Computed values

Compound, Space group, Case, Functional, Cell volume per atom [Å^3/atom], measured
high quartz (silica), -, +3% strain applied along the [1-100] axis, PBEsol, 14, unstrained SiO2 (P6222): volume = 13.23 Å³/atom (diffraction)
AlGaP2, P3m1, -2.4% (11-20) biaxial strain, LDA, 19, -